Calculated properties

Compound & Space group & Case & Theory & Remark & Result & observed \\
\hline
discandium trisulfide & Fddd, no. 70 & under an applied pressure of 1 GPa & DD-r²SCANH & - & calculated bandgap energy 2.18 eV & Sc2S3 (Fddd): optical gap = 2.53 eV (at an unstated temperature, by diffuse reflectance, on a powder) \\
Ca2AgCuS2F2 & P-4m2, no. 115 & - & AM05 & - & average electron effective mass 0.34 m_e & - \\
Ga4AlAs2Sb3 & Imm2, no. 44 & - & CAM-B3LYP & - & calculated direct gap Eg,dir 3.456 eV & - \\
BaSn & P4/mmm, no. 123 & - & TPSS & doubtful: it includes the strain energy of another functional's geometry & E_form -0.66 eV atom⁻¹ & - \\
LaTaN2O & Fmmm, no. 69 & (100) in-plane biaxial strain of +1.5%, no out-of-plane cell relaxation & B3PW91 & - & calculated bandgap energy 1.98 eV & unstrained LaTaN2O (perovskite): optical gap = 2.0 eV (powder, from absorption onset wavelength, diffuse reflectance) \\
BaPd2Si2 & P4/nmm, no. 129 & - & MACE-MPA-0 (machine-learned potential) & - & lowest optical phonon frequency at Γ (imaginary shown as negative) 43.95 cm⁻¹ & - \\
CdGa3 & Cmmm, no. 65 & under uniaxial strain of -1% in the [010] direction & BEEF-vdW & doubtful & mean Fermi velocity ⟨vF⟩ 11.09 10⁵ m/s; energy difference ΔE with respect to the unstrained lattice 0.235 meV/atom & - \\
NbMn8Ni3 & P3m1 & - & r2SCAN meta-GGA & doubtful & polycrystalline shear wave velocity 2.196 km/s; θD from elastic constants 307.6 K & - \\
Sr2ZrTaO6 & I4/m, no. 87 & - & TM & - & mean density of states in a window of roughly ±0.2 eV centred on EF 0.217 states/eV per atom & - \\
Au4Ag4Ge & I4/mmm, no. 139 & - & MACE-MPA-0 (machine-learned potential) & - & C44 30.06 GPa; νH 0.411; isotropic aggregate VP 2.998 km/s; polycrystalline shear wave velocity 1.166 km/s; θD from elastic constants 150.1 K & - \\
Ca5Au4Cd & P4/mmm, no. 123 & - & SevenNet-0 (machine-learned potential) & - & Voigt–Reuss–Hill shear modulus 15.36 GPa; modulus of elasticity (Hill average) 41.14 GPa; C11 63.17 GPa; C12 34.50 GPa; C13 33.47 GPa; C33 55.61 GPa & - \\
dinitrogen monoxide & Pnma, no. 62 & under an applied pressure of 6 GPa & PET-OMAD-S+D3(BJ) (machine-learned potential) & - & cell volume per atom 10.8 Å^3/atom & - \\
La3ScPt4 & P4/mmm, no. 123 & - & r2SCAN meta-GGA & - & compression modulus 102 GPa & - \\
NiAs-type BeTe & P63/mmc & at 20 GPa & r2SCAN meta-GGA & - & calculated bandgap energy 0.00 eV & BeTe (F-43m) at ambient pressure: band gap = 2.8 eV \\
Ru2CoAl2 & I4/mmm, no. 139 & - & r²SCAN+rVV10 & - & net spin moment 0.63 μ_B/atom & - \\
coesite (silicon(IV) oxide) & - & -0.8% biaxial strain parallel to (010) & DFT (PBEsol) & - & calculated direct gap Eg,dir 5.832 eV & unstrained SiO2 (P42/mnm): optical gap = 8.75 eV (single crystal, 290 K, optical absorption threshold) \\
ZrTi4Se10 & P-3m1, no. 164 & under an applied pressure of 1 GPa & HISS & doubtful & calculated direct gap Eg,dir 0.970 eV & - \\
Rh & Fm-3m & +1.2% uniaxial strain along [111] & PET-MAD-S 1.6 (machine-learned potential) & - & cell volume per atom 13.8 Å^3/atom & unstrained Rh (Fm-3m): volume = 13.75 Å³/atom (diffraction) \\
TlGeTe3 & P21/m, no. 11 & under an applied pressure of 1 GPa & DFT (PBEsol) & - & calculated bandgap energy 0.00 eV & - \\
YScO4 & Cm, no. 8 & - & DFT (PBEsol) & doubtful & average electron effective mass 5.20 m_e & - \\
Au3Ag7 & C2/m & - & r2SCAN meta-GGA & - & E_form -0.06 eV atom⁻¹ & - \\
Ti4InGaC2 & R-3m & on the lattice of Hf4InGaC2 & HSE06 hybrid DFT & - & mean density of states in a window of roughly ±0.2 eV centred on EF 0.300 states/eV per atom & - \\
K6Bi2SC4O16 & Fd-3, no. 203 & - & HSE06 hybrid DFT & - & mean density of states in a window of roughly ±0.4 eV centred on EF 0.164 states/eV per atom & - \\
Co6AgAl2 & Fmmm, no. 69 & - & PET-OMat-S (machine-learned potential) & without LO-TO splitting & highest phonon wavenumber at q = 0 (without LO–TO splitting) 332 cm⁻¹ & - \\
Ag12Sn3Au & Fmm2, no. 42 & - & DFT (PBEsol) & - & calculated bandgap energy 0.00 eV & - \\
RuRhP & F-43m, no. 216 & - & RPA@r²SCAN & - & E_form -0.47 eV atom⁻¹ & - \\
V4Pd & Fmmm, no. 69 & under an applied pressure of 12 GPa & mBEEF & - & mean density of states in a window of roughly ±0.2 eV centred on EF 1.153 states/eV per atom & - \\
dibismuth tetroxide & C2/c, no. 15 & +1% biaxial strain parallel to (001) & DFT-LDA & doubtful & hole conductivity effective mass (directional harmonic mean) 1.977 m_e & - \\
Rh4PtNi & Pm & - & DFT (PBEsol) & - & E_form 0.06 eV atom⁻¹ & - \\
Fe3PdNi12 & P4/mmm, no. 123 & - & r2SCAN meta-GGA & - & density 9.184 g/cm³; mean nearest-neighbour (NN) spacing 2.470 Å; lattice parameter a 3.543 Å; cell length c 14.09 Å; average distance from the Pd site to its 12 nearest neighbors 2.548 Å & - \\
Pt2PdSe6 & P-31m, no. 162 & under +2.25% shear between [11-20] and [1-100] & BEEF-vdW & - & mean density of states in a window of roughly ±0.2 eV centred on EF 0.276 states/eV per atom; energy difference ΔE with respect to the unstrained lattice 1.533 meV/atom; shear stress 0.993 GPa & - \\
NbMnRuGa & F-43m, no. 216 & - & PBEsol+DMFT & - & largest local d moment surviving at long times in the paramagnet 1.220 Bohr magnetons; instantaneous d-shell moment (maximum over sites) 2.244 Bohr magnetons; effective mass enhancement 1.954 & - \\